SevenNet-0 (machine-learned potential) run on RbLiTa2O6 (Amm2) (remark: without LO-TO splitting) finished: maximum zone-center phonon frequency (no LO-TO splitting) = 833 cm⁻¹
GFN1-xTB (tight binding) run on wurtzite InN (P63mc), -1.2% biaxial strain in the (0001) plane (remark: without LO-TO splitting) finished: maximum zone-center phonon frequency (no LO-TO splitting) = 438 cm⁻¹ [experiment: InN (F-43m): highest zone-centre phonon 457 cm⁻¹ (film, Raman scattering)]
MACE-MPA-0 (machine-learned potential) run on heazlewoodite (Ni3S2), +1.5% biaxial strain in the (0001) plane (remark: without LO-TO splitting) finished: maximum zone-center phonon frequency (no LO-TO splitting) = 263 cm⁻¹ [experiment: unstrained Ni3S2 (R32): highest zone-centre phonon 351 cm⁻¹ (Raman)]
PET-OMat-S (machine-learned potential) run on Na4HgSb2 (R-3m) (remark: without LO-TO splitting) finished: maximum zone-center phonon frequency (no LO-TO splitting) = 179 cm⁻¹
optB88-vdW run on wurtzite CdSe (P63mc), -3% uniaxial strain along [0001] (remark: without LO-TO splitting) finished: maximum zone-center phonon frequency (no LO-TO splitting) = 186 cm⁻¹
LDA run on SnGe2S3 (P4/mmm) (remark: without LO-TO splitting) finished: maximum zone-center phonon frequency (no LO-TO splitting) = 251 cm⁻¹
PET-OMAD-S (machine-learned potential) run on YSc2InN4 (I4/mmm) (remark: without LO-TO splitting) finished: maximum zone-center phonon frequency (no LO-TO splitting) = 546 cm⁻¹
PET-OMat-S (machine-learned potential) run on Ga2AlAs2Sb (P3m1) (remark: without LO-TO splitting) finished: maximum zone-center phonon frequency (no LO-TO splitting) = 320 cm⁻¹
PBE+D3(BJ) run on InGaS2 (P-3m1), -0.75% biaxial strain in the (0001) plane (remark: without LO-TO splitting) finished: maximum zone-center phonon frequency (no LO-TO splitting) = 328 cm⁻¹
GGA-PBE run on Ba2AgSb (Fm-3m), -0.5% biaxial strain in the (110) plane (remark: without LO-TO splitting) finished: maximum zone-center phonon frequency (no LO-TO splitting) = 90 cm⁻¹
r²SCAN run on GeSe2, two-dimensional structure (remark: without LO-TO splitting) finished: maximum zone-center phonon frequency (no LO-TO splitting) = 312 cm⁻¹
SevenNet-0 (machine-learned potential) run on Ca2SbPS6 (Fm-3m) (remark: without LO-TO splitting) finished: maximum zone-center phonon frequency (no LO-TO splitting) = 409 cm⁻¹
PET-OMat-S+D3(BJ) (machine-learned potential) run on AlInN2 (P-4m2) (remark: without LO-TO splitting) finished: maximum zone-center phonon frequency (no LO-TO splitting) = 630 cm⁻¹
vdW-DF-cx run on gamma-GaSe (R3m) (remark: without LO-TO splitting) finished: maximum zone-center phonon frequency (no LO-TO splitting) = 304 cm⁻¹ [experiment: highest zone-centre phonon 307.4 cm⁻¹ (γ, single crystal, 298 K, A1 mode, Raman scattering)]
SevenNet-0 (machine-learned potential) run on KSrLaTeO6 (F-43m) (remark: without LO-TO splitting) finished: maximum zone-center phonon frequency (no LO-TO splitting) = 754 cm⁻¹
MACE-MPA-0 (machine-learned potential) run on PdSi (Pm-3m), at 1.5 GPa (remark: without LO-TO splitting) finished: maximum zone-center phonon frequency (no LO-TO splitting) = 151 cm⁻¹
GGA-PBE run on zinc-blende GaN (F-43m), at 3 GPa (remark: without LO-TO splitting) finished: maximum zone-center phonon frequency (no LO-TO splitting) = 526 cm⁻¹ [experiment: GaN (F-43m) at ambient pressure: highest zone-centre phonon 552 cm⁻¹]
PET-OMAD-S (machine-learned potential) run on Ca2NH (P-3m1), +1.5% shear strain between [11-20] and [1-100] (remark: without LO-TO splitting) finished: maximum zone-center phonon frequency (no LO-TO splitting) = 743 cm⁻¹
GFN1-xTB (tight binding) run on SnSi3 (R3m), on the lattice of GeSi3 (remark: without LO-TO splitting) finished: maximum zone-center phonon frequency (no LO-TO splitting) = 512 cm⁻¹
MACE-MPA-0 (machine-learned potential) run on AlBiO2Te (I4mm) (remark: without LO-TO splitting) finished: maximum zone-center phonon frequency (no LO-TO splitting) = 531 cm⁻¹
EAM (force field) run on AlMoCo6 (P-6m2) (remark: without LO-TO splitting) finished: maximum zone-center phonon frequency (no LO-TO splitting) = 318 cm⁻¹
GGA-PBEsol run on cubic CsGeCl3 (remark: without LO-TO splitting) finished: maximum zone-center phonon frequency (no LO-TO splitting) = 114 cm⁻¹ [experiment: CsGeCl3 (R3m): highest zone-centre phonon 237 cm⁻¹ (powder, unpolarised Raman)]
GGA-PBEsol run on ZrTiO4 (Cmmm), +0.8% biaxial strain in the (100) plane (remark: without LO-TO splitting) finished: maximum zone-center phonon frequency (no LO-TO splitting) = 773 cm⁻¹ [experiment: unstrained ZrTiO4 (alloy, Pbcn): highest zone-centre phonon 799 cm⁻¹ (Raman spectroscopy)]
LDA run on AuZr2 (I4/mmm) (remark: without LO-TO splitting) finished: maximum zone-center phonon frequency (no LO-TO splitting) = 215 cm⁻¹